First-principles data

formula, space group, case, functional, remark, result, experiment
CoAgCu2Al6, P3m1, -, HSE, -, heat of formation -0.20 eV atom⁻¹, -
SrScAg2Ga2, P-3m1, +0.75% uniaxial strain parallel to [0001], r2SCAN-L, -, V/N 22.4 Å^3/atom, -
Au2ZnSiSe2Te2, C2, -, rMGGAC, doubtful, hole conductivity effective mass (directional harmonic mean) 0.743 mₑ, -
PdCu4, P42/m, -1.2% biaxial strain in the (001) plane, r²SCAN, -, DOS near EF (about ±0.4 eV) 0.309 states/eV per atom; strain energy per atom 1.681 meV atom⁻¹; average in-plane stress (tensile positive) -1.760 GPa, -
Nb2RuCo3, R-3m, -, PET-OMat-S (machine-learned potential), -, heat of formation -0.13 eV atom⁻¹, -
Nb6MoRu, Fmmm, -, GGA-PBEsol, -, V/N 16.6 Å^3/atom, -
KO, Cmce, +1.5% uniaxial strain along [100], HSE, -, length of lattice vector a 6.846 angstrom; unit-cell edge length b 6.979 angstrom; c 6.472 angstrom; crystallographic density Dx 2.367 g/cm³; mean distance to the closest neighbouring atom 2.091 angstrom; shortest O–neighbor distance in the first coordination shell 1.493 angstrom, "KO (Cmce): a = 6.736, b = 7.001, c = 6.479 Å (diffraction, on the paper's own axes); unstrained KO (Cmce): density = 2.4 g/cm³"
VSn2TaTe7Se, Pm, 4 GPa, PBEsol+DMFT, -, largest long-lived d-shell local moment in the paramagnetic state 0.992 μB; instantaneous d-shell moment (maximum over sites) 2.133 μB; mass enhancement m*/m 1.388, -
Zn4O3S, I-42m, -1.6% uniaxial strain along [110], HSE, -, strain averaged over the two transverse directions 0.598 %, -
Ag5Pd3, P2/m, in the unit cell of Ag5Cu3, r²SCAN, -, DOS near EF (about ±0.2 eV) 0.326 states/eV per atom, -
RbPbBi, P63mc, "+3% biaxial strain in the (11-20) plane, other dimensions held", HSE, -, calculated lowest direct band-gap energy E_dir 0.529 eV; strain energy per atom 8.738 meV atom⁻¹; average in-plane stress (tensile positive) 1.042 GPa, -
MgLu2HfO6, R3, -, HSE, -, threshold energy for strong absorption (10 per micrometer) 6.888 eV; reflectivity at 589 nm 10.92 %; real part of the complex refractive index at 589 nm 1.987; Im(ñ) at 589 nm 0.000; real part of the complex refractive index at 193 nm 2.536; Im(ñ) at 193 nm 0.033, -